{"compound": "Mn2OF5", "space_group": "P1", "method": "HSE06", "formation energy [eV per atom]": -2.36}
{"compound": "Li2CrO3", "space_group": "P-1", "method": "r²SCAN+U", "formation energy [eV per atom]": -2.22}
{"compound": "Cu2ZnGeSe4", "space_group": "P-42c", "method": "HSE06", "computed least direct gap [eV]": 1.04, "measured": "Cu2ZnGeSe4 (I-4): band gap = 1.38 eV (powder, diffuse reflectance)"}
{"compound": "CoZnGe", "space_group": "F-43m", "method": "r2SCAN", "bulk modulus [GPa]": 136}
{"compound": "CePt", "space_group": "Cmcm", "method": "PBE", "density [g/cm³]": 11.75, "cohesive energy [eV/atom]": 6.02, "states at Fermi level [per eV per atom]": 2.79}
{"compound": "RbAsF6 (rubidium hexafluoroarsenate)", "space_group": "Fm-3m", "method": "r²SCAN+rVV10", "magnetic moment [μB per atom]": 0.00}
{"compound": "normal spinel Mg2SnO4", "space_group": "Fd-3m", "method": "r2SCAN", "density [g/cm³]": 4.88, "energy above competing phases [meV/atom]": 37, "cohesive energy [eV/atom]": 5.05, "measured": "density = 4.74 g/cm³"}
{"compound": "Gd2Cu2In", "space_group": "P4/mbm", "method": "r2SCAN", "magnetic moment [μB per atom]": 3.05}
{"compound": "K6BiH2Br", "space_group": "Fm-3m", "method": "r²SCAN+rVV10", "volume [Å³ per atom]": 30.5}
{"compound": "LiH4BO4 (lithium metaborate dihydrate)", "space_group": "P2", "method": "r²SCAN+rVV10", "volume [Å³ per atom]": 7.2, "measured": "LiH4BO4 (Pbca): volume = 7.80 Å³/atom (diffraction)"}
{"compound": "FeCoB", "space_group": "Ima2", "method": "PBE", "density [g/cm³]": 7.83, "energy above competing phases [meV/atom]": 3, "cohesive energy [eV/atom]": 5.69, "states at Fermi level [per eV per atom]": 0.62}
{"compound": "Li2TeO4 (lithium tellurate)", "space_group": "P4122", "method": "r2SCAN", "magnetic moment [μB per atom]": 0.00}